Calculated properties

rhombohedral B1 In4 N1 P4 (space group R3m, #160) (on the lattice of Ga4BNP4) was studied in r2SCAN meta-GGA, where its density of electronic states g(E) within roughly 0.2 eV on either side of the Fermi level equals 0.031 states/eV per atom.

Within HSEsol+SOC, cubic Ni1 Ti2 W1 (space group Fm-3m, #225) (+1% uniaxial strain along [001]) is found to have a computed VBM–CBM gap of 0.00 eV.

Within r2SCAN meta-GGA, rhombohedral As6 Ba2 Ca3 Sr1 (space group R32, #155) is found to have a mean atomic volume of 30.7 A^3/atom.

CaIrGaSi (space group R3m) was studied in DFT-LDA, where its density of electronic states g(E) within roughly 0.2 eV on either side of the Fermi level equals 0.507 states/eV per atom and its average electron speed at the Fermi level equals 5.954 10⁵ m/s.

Within HSE06 hybrid DFT, monoclinic Ca2 O1 S5 (space group C2, #5) is found to have a reciprocal of the direction-averaged inverse hole effective mass of 0.787 m₀.

Within DFT-LDA, tetragonal lithium indium disulfide (space group P-4m2, #115) is found to have an E_form of -1.03 eV per atom.

Within GGA-PBEsol, tetragonal Ag1 Hf1 Mg4 (space group P4/mmm, #123) is found to have a product of resistivity and electron mean free path along the c direction of 15.38 10⁻¹⁶ Ω m².

w-boron nitride (+1.5% shear strain between [11-20] and [1-100]) was studied in DD-r2SCANH, where its computed Eg^dir equals 10.89 eV. When BN (hexagonal layered, P63/mmc) is measured, the smallest direct gap is 6.36 eV (film, 300 K, photocurrent excitation spectroscopy).

Within PET-MAD-S 1.6 (machine-learned potential), monoclinic Ag2 Ba1 F8 Ti1 (space group P2/m, #10) (-0.75% biaxial strain in the (100) plane) is found to have a mean atomic volume of 15.7 A^3/atom.

SrCaSn (space group F-43m) was studied in r2SCAN meta-GGA (remark: doubtful), where its reciprocal of the direction-averaged inverse hole effective mass equals 0.579 m₀.

hexagonal Co1 Cr1 N2 (space group P6_3mc, #186) was studied in MS-PBEl, where its density of electronic states g(E) within roughly 0.2 eV on either side of the Fermi level equals 0.517 states/eV per atom.

Within rev-vdW-DF2, monoclinic diarsenic tritelluride is found to have a mean atomic volume of 28.7 A^3/atom. Measurements on it find a volume of 28.25 Å³/atom (diffraction).

tetragonal H1 K1 Rb2 Te1 (space group P4/mmm, #123) was studied in GGA-PBEsol, where its lowest optical phonon frequency at Γ (imaginary shown as negative) equals 43.54 cm⁻¹, its average ε∞ equals 4.021, its orientationally averaged refractive index in the long-wavelength limit equals 2.005 and its birefringence (ne − no) equals -0.012.

Within HSE06 hybrid DFT, LaYO4 (space group P1) is found to have a mean atomic volume of 14.2 A^3/atom.

trigonal C3 Ta4 Zr2 (space group P31m, #157) was studied in SevenNet-l3i5 (machine-learned potential) (remark: doubtful: the cell is unstable against strain in DFT), where its elastic tensor component C44 equals 64.32 GPa, its polycrystalline Poisson's ratio ν (Hill average) equals 0.320, its polycrystalline longitudinal sound velocity equals 5.206 km/s, its vt (polycrystal) equals 2.676 km/s and its elastic-constant Debye temperature TD equals 361.3 K.

Within evGW0@PBEsol, InAlGa2O6 (space group Cm) is found to have a computed VBM–CBM gap of 4.42 eV.